DFT results

zinc-blende SiGe was studied in TPSS, where its calculated bandgap energy equals 0.62 eV. As measured, Si0.5Ge0.5 (alloy, amorphous) has an optical gap of 1.45 eV (film, hydrogenated a-Si,Ge:H, about 50 at.% Ge, glow discharge, Tauc plot). K2CdSe2O6 (R-3m) was studied in HSE06@PBE, where its calculated bandgap energy equals 5.64 eV. Experimentally, it has a band gap of 4.77 eV (powder, UV-vis diffuse reflectance). Sc3In3AlN7 (Cm) (under biaxial strain of +1% in the (001) plane) was studied in PBE, where its calculated bandgap energy equals 1.34 eV. Within PBE0@PBE, wurtzite gallium mononitride (P63mc) (under biaxial strain of +2% in the (0001) plane) is found to have a calculated bandgap energy of 3.58 eV. Experimentally, unstrained GaN (wurtzite, P63mc) has a band gap of 3.44 eV (300 K). BaTiO3 (barium metatitanate) (Pm-3m) (at the lattice parameters of SrTiO3) was studied in GW (G0W0@PBE), where its calculated bandgap energy equals 3.36 eV. In experiments on unstrained BaTiO3 (Pm-3m), the band gap is 3.41 eV (thermal gap from high-temperature equilibrium conductivity (above 600 C), conductivity minimum vs PO2). Within HSE06, a 2D form of AsSbSeTe2 is found to have a calculated bandgap energy of 0.92 eV. Within mBJ, Hf2ZrGeO8 (Cm) (at the lattice parameters of Hf2TiGeO8) is found to have a calculated bandgap energy of 5.52 eV. Within PBE+D3(BJ), As2Se3 (diarsenic triselenide) (C2/m) is found to have a calculated bandgap energy of 0.49 eV. Experimentally, As2Se3 (amorphous) has an optical gap of 1.76 eV (300 K, liquid quenched). Within WC, Li2AgBi (F-43m) (+1% axial strain in the [001] direction) is found to have a calculated bandgap energy of 0.00 eV. Within PBEsol, IrPtO4 (P-3m1) is found to have a calculated bandgap energy of 0.00 eV. Within PBEsol, TaVS5 (Pm) (at p = 6 GPa) is found to have a calculated bandgap energy of 0.00 eV. W2AlN (P63/mmc) (on the lattice of Ti2AlN) was studied in PBEsol, where its calculated bandgap energy equals 0.00 eV. LuAlO3 (lutetium orthoaluminate) (C2/m) was studied in HSE06@PBE, where its calculated bandgap energy equals 6.06 eV. ScPO4 (I-4) (+2.4% biaxial strain in the (001) plane) was studied in HSEsol, where its calculated bandgap energy equals 6.66 eV. In experiments on unstrained ScPO4 (I41/amd), the band gap is 7.2 eV. Within LDA (VWN), In3GaAl2N6 (Cm) (-3% axial strain in the [100] direction) is found to have a calculated bandgap energy of 0.70 eV. Within PBE, ZrTaNb2N4 (P3m1) (under biaxial strain of -2.4% in the (0001) plane) is found to have a calculated bandgap energy of 0.00 eV. Within PBE0@PBE, GaAlO3 (R3c) (-1.5% biaxial strain in the (10-10) plane) is found to have a calculated bandgap energy of 6.60 eV. When GaAlO3 (alloy, R-3c) is measured, the band gap is 6.45 eV (film, XPS energy-loss onset). Cr2OSeI2 (Pmm2) (at the lattice parameters of Cr2OSI2) was studied in rev-vdW-DF2, where its calculated bandgap energy equals 0.00 eV. Pb4C3Ge (Amm2) (under biaxial strain of -2% in the (010) plane) was studied in r2SCAN, where its calculated bandgap energy equals 0.00 eV. Within HSE06@PBE, Na2SnCSiO7 (P21/m) is found to have a calculated bandgap energy of 5.15 eV. Within LDA, Pb2HfSnO6 (P4/mmm) is found to have a calculated bandgap energy of 2.45 eV. Within PBEsol, alpha-sodium aluminum dioxide is found to have a calculated bandgap energy of 4.92 eV. A 2D form of GeSb2Te4 (GST-124) (uniaxial Δa/a0 = +1%, with a the shortest lattice vector) was studied in PBE, where its calculated bandgap energy equals 0.74 eV. Within SCAN, GaAlWO6 (P-421m) (under biaxial strain of +1% in the (001) plane) is found to have a calculated bandgap energy of 1.79 eV.